Calculated properties

Within PBE, InGaNAs (space group #6) is found to have a shortest distance from In to its first shell of neighbours of 2.182 Å and a longest distance from In to its first shell of neighbours of 2.486 Å.
TaSbO5 (space group Pm) was studied in PBEsol, where its calculated smallest direct gap equals 1.982 eV.
Within PBEsol, Fe2Co3Pt3 (space group #115) is found to have a density of states within about 0.2 eV of the Fermi level of 0.824 states/eV per atom, a spin polarisation near the Fermi level of -54.07 % and a largest spin moment on one atom of 2.947 μB.
2H-tantalum disulfide was studied in r²SCAN+rVV10, where its volume equals 19 Å³ per atom. Experimentally, TaS2 (P63/mmc) has a volume of 19.18 Å³/atom (diffraction).
NaI (sodium iodide) (space group #225) (biaxial ε∥ = +1.6%, (110) plane) was studied in GW (G0W0@LDA), where its calculated band gap equals 5.6 eV. As measured, unstrained NaI (Fm-3m) has a band gap of 5.9 eV (at an uncertain temperature).
Within r2SCAN, Ba2TiVO6 (space group C2/c) is found to have a largest spin moment on one atom of 0.970 μB.
Within PBEsol, rock-salt SrSe (space group Fm-3m) (+2.4% uniaxial strain along [001]) (remark: doubtful) is found to have a mean electron mass of 0.38 electron masses.
Within PBEsol, NbV3O8 (space group #10) (+1.2% [100]/[010] shear strain) is found to have a density of states within about 0.4 eV of the Fermi level of 0.495 states/eV per atom, a spin polarisation near the Fermi level of 82.55 %, a largest spin moment on one atom of 1.062 μB, an energy relative to the unstrained cell of 0.522 meV/atom and a shear stress of 1.369 GPa.